| Crystal | Space group | Case | Functional | Remark | Result | measured |
|---|---|---|---|---|---|---|
| MgTa6S3 | I4/mmm | face: (0 0 1) | r2SCAN+rVV10 | - | {001} Wulff area fraction 73 % | - |
| InHf₃S₆ | P3̄1m, #162 | - | DFT (r2SCAN) | - | atomic volume 27 Å³ per atom | - |
| AgBO2 | Cc | - | r2SCAN, averaged at 300 K, over all directions | - | avg. m_h* 1.20 mₑ | - |
| CuGaCl₄ | I4̄, #82 | - | hybrid DFT (HSE06) | - | calculated smallest direct band-gap energy E_g,dir 3.90 eV; calculated SOC-corrected band gap 3.83 eV | - |
| (001)-oriented CoCuIn₂Sn₄ surface | C2/m, #12 | NSP calculation | DFT (r2SCAN) | - | specific surface energy 0.6 J/m2 | - |
| AlVO₄ | P3₁21, #152 | - | evGW0 | - | calculated energy gap 7.2 eV | - |
| Co₂TaGe | I4/mmm, #139 | - | DFT (r2SCAN) | - | calculated energy gap 0.0 eV | - |
| YFe₅As | P4/nmm, #129 | - | DFT (r2SCAN) | - | formation energy from the elements -0.3 eV per atom | - |
| Si2C | I-42d | - | DFT (r2SCAN) | - | ρ 2.68 g/cm3; formation energy with respect to competing phases 272 meV/atom; E_coh 5.58 eV per atom | - |
| Hf16Ti6IrNbO48 | Cmmm | - | r2SCANh | - | formation energy from the elements -3.5 eV per atom | - |
| Ca4Bi2O9 | P-3c1 | (10-14) surface | DFT (r2SCAN) | - | specific surface energy 1.0 J/m2 | - |
| (0001)-oriented Ti₃Si surface | P6₃/mmc, #194 | - | DFT (r2SCAN) | - | workfunction 4.3 eV | - |
| SrFeO₃ | R3m, #160 | - | r2SCAN+U | the magnetic order is undecided | total magnetic moment per atom 0.0 μB per atom | SrFeO3 (Pm-3m): saturation moment per atom 0.7 μB (in a saturating field, 4 K, pulsed-field magnetization along [111]) |
| GdTaO₄ | C2/c, #15 | - | DFT (r2SCAN) | - | formation energy from the elements -3.5 eV per atom | - |
| (114)-oriented ScPd₂Al surface | I4/mmm, #139 | slab: large | RPBE | - | RPBE adsorption energy of OH -1.24 eV | - |
| Rb₄(O₂)₃ | P1, #1 | - | r2SCAN+rVV10 | the magnetic order is undecided | total magnetic moment per atom 0.1 μB per atom | - |
| Sn3Ta7O20 | C2/c | - | DFT (r2SCAN) | - | atomic volume 13 Å³ per atom | - |
| Hf₃Au₄Sn₄ | I4̄2m, #121 | - | DFT (r2SCAN) | - | formation energy from the elements -0.4 eV per atom | - |
| Zn₂Pd₂W₃MoS₁₆ | Cmm2, #35 | gap: G0W0, wavelength: 589, thickness: 500 | r2SCAN+rVV10 with independent particles and G0W0's gap, at 589 nm | - | refractive index at 589 nm (for photon energies below the direct gap) 2.57; Δn at 589 nm (for hν < direct E_g) 0.469 | - |
| (100)-oriented Sr₄Sn₂RuO₁₀ surface | P2₁/c, #14 | - | DFT (r2SCAN) | - | non-dissociative H₂O adsorption energy with the r2SCAN functional -1.06 eV | - |
| CsTi₃Bi₄ | R3̄m, #166 | - | r2SCAN+rVV10 | - | formation energy from the elements -0.4 eV per atom | - |
| Li₂BeMo₂Si₃N₈ | P6₃/mmc, #194 | - | r2SCAN+rVV10 | - | B_0 201 GPa | - |
| SmOsGe | I4/mmm | (001) surface | DFT (r2SCAN) | - | specific surface energy 0.5 J/m2 | - |
| NaLiMg₄Ga₂Te₈ | P4̄2m, #111 | - | r2SCAN+rVV10 | - | formation energy from the elements -0.8 eV per atom | - |